[GW (G₀W₀@PBE)] InAlPSb (Pmm2): calculated band gap = 0.58 eV
[MS2] MoSe2, sheet: lowest optical phonon at the zone centre (negative if imaginary) = 169.7 cm⁻¹
[GGA-PBE] NaLiSe (F-43m, cubic): lowest optical phonon at the zone centre (negative if imaginary) = 186.3 cm⁻¹, mean electronic relative permittivity = 4.064
[GGA-PBEsol] MgNiCr4O8 (F-43m, cubic) (remark: doubtful: a reported test of magnetic order or of stability may not show what is said of it): net moment = 0.92 μB per atom
[PET-OMAD-S (machine-learned potential)] germanium (remark: without LO-TO splitting): top optical phonon = 284 cm⁻¹ [observed: highest zone-centre phonon 300.7 cm⁻¹ (diamond, single crystal, 298 K, Raman scattering)]
[PBE+D3(BJ)] 1T-HfSe2 (P-3m1), -3% biaxial strain in the (0001) plane: volume = 23.0 Å³ per atom
[GGA-PBE] B2 TiAu: energy of formation = -0.31 eV per atom
[r²SCAN] WNbCSi (R3m, rhombohedral), (0001)-plane biaxial strain: +1.2%: strain normal to the (0001) plane = -1.630 %
[MACE-MPA-0 (machine-learned potential)] TaWC2 (R-3m), -1.2% uniaxial strain along [1-100]: energy relative to the unstrained cell = 1.611 meV/atom, uniaxial stress, positive in tension = -3.978 GPa
[DFT-LDA] ordered GaSb0.5As1.5 (Imm2, orthorhombic): density of states within about 0.2 eV of the Fermi level = 0.214 states/eV per atom
[GGA-PBEsol] InAl2Sb3 (P3m1), at 4.5 GPa: lattice constant a = 4.332 Å, lattice constant c = 10.61 Å, density = 5.142 g/cm³, mean distance to the nearest neighbour = 2.626 Å, shortest distance from In to its first shell of neighbours = 2.708 Å, longest distance from In to its first shell of neighbours = 2.742 Å
[HSE06@PBE] Zr2N2O (I4/mmm), at 4.5 GPa: calculated band gap = 2.93 eV
[PBE+D3] SnZn5S6 (P3m1, trigonal): mean electron mass = 0.89 electron masses
[GGA-PBEsol] Cd2HgF6 (P-3m1, trigonal), (0001)-plane biaxial strain: +3%: volume = 13.6 Å³ per atom
[GGA-PBEsol] ordered Ga0.75Al0.25As (I-42m, tetragonal), ε_biax = +1.5% in the (100) plane, all other strains zero: calculated band gap = 0.48 eV [observed: Ga0.75Al0.25As (alloy, F-43m): band gap 1.81 eV (film, 300 K, direct, reflectivity)]
[r²SCAN] PdSeS (Pca2_1, orthorhombic): calculated band gap = 0.00 eV [observed: PdSeS (PdS2 type): band gap 0.65 eV]
[r²SCAN] cubic disodium tungstate: calculated band gap = 5.71 eV
[DFT-LDA] hcp yttrium, +1.5% [11-20] uniaxial strain, lateral dimensions fixed: lowest optical phonon at the zone centre (negative if imaginary) = 87.25 cm⁻¹
[GGA-PBEsol] InGaO3 (R3c, rhombohedral): volume = 11.2 Å³ per atom [observed: InGaO3 (P63/mmc): volume 11.42 Å³/atom (diffraction)]
[PET-OMAD-S (machine-learned potential)] HfGe (Fm-3m) (remark: without LO-TO splitting): top optical phonon = 228 cm⁻¹
[PET-OMat-S (machine-learned potential)] Ni2PCl (P3m1, trigonal): shear modulus (Hill average) = 16.81 GPa, Young's modulus (Hill average) = 46.52 GPa, elastic constant C11 = 69.67 GPa, elastic constant C12 = 46.08 GPa, elastic constant C13 = 63.53 GPa, elastic constant C33 = 195.3 GPa
[GGA-PBEsol] spinel MgIn2O4 (Fd-3m): lattice constant a = 8.953 Å, density = 5.885 g/cm³, mean distance to the nearest neighbour = 2.074 Å, shortest distance from In to its first shell of neighbours = 2.187 Å, longest distance from In to its first shell of neighbours = 2.187 Å [observed: a = 8.81 Å (spinel)]
[GW (G₀W₀@LDA)] zinc-blende ZnSe (F-43m): calculated smallest direct gap = 2.109 eV [observed: band gap 2.7 eV (zincblende, 298 K)]
[GGA-PBEsol] SrMnCoAs2 (I-4m2), -1.6% biaxial strain in the (001) plane: density of states within about 0.2 eV of the Fermi level = 0.755 states/eV per atom, spin polarisation near the Fermi level = -32.67 %, largest spin moment on one atom = 2.058 μB, mean in-plane stress, positive in tension = -1.283 GPa